Simulation summary

When Na2IrF6 (sodium hexafluoroiridate(IV)) in P-31m, #162 is calculated with PET-OMat-S (machine-learned potential), the V/N is 14.0 Å^3/atom.
When P4SeO7 in P-1 is calculated with rev-vdW-DF2, the V/N is 15.7 Å^3/atom.
We ran PET-OMat-S (machine-learned potential) on In4GaAsSb4 in Imm2 and found that its V/N is 33.8 Å^3/atom.
We ran r2SCAN on Cd3HgSSe3 in Pm and found that its V/N is 28.2 Å^3/atom.
When RbTiPO5 in Pna21, #33 (at 10 GPa) is calculated with r2SCAN, the V/N is 12.7 Å^3/atom. Experiment gives RbTiPO5 (Pna21) at ambient pressure a volume of 13.91 Å³/atom (293 K, diffraction).
We ran r2SCAN on SrNbPO2 in P4/mmm, #123 and found that its V/N is 16.6 Å^3/atom.
We ran MACE-MPA-0 (machine-learned potential) on CoRuNi16 in C2/m, #12 and found that its V/N is 11.1 Å^3/atom.
We ran r2SCAN on K5CuAs2 in R-3m and found that its V/N is 30.8 Å^3/atom. Experiment gives K5CuAs2 (P63/mmc) a volume of 29.38 Å³/atom (diffraction).
When GeBi2Se4 in R-3m, #166 ((0001) plane strained biaxially by -0.8%) is calculated with PBEsol, the V/N is 24.5 Å^3/atom.
We ran GFN1-xTB (tight binding) on InAl3As2P2 in P3m1 (-1% uniaxial strain along [11-20]) and found that its V/N is 22.6 Å^3/atom.
When C9H9ClN2O2 in P-1, #2 ((001) plane strained biaxially by +2.4%) is calculated with SevenNet-0+D3(BJ) (machine-learned potential), the V/N is 9.9 Å^3/atom. When unstrained C9H9ClN2O2 (P-1) is measured, the volume is 10.20 Å³/atom (298 K, diffraction).
When Nb3Te5 in P1, #1 is calculated with PBEsol, the V/N is 24.4 Å^3/atom.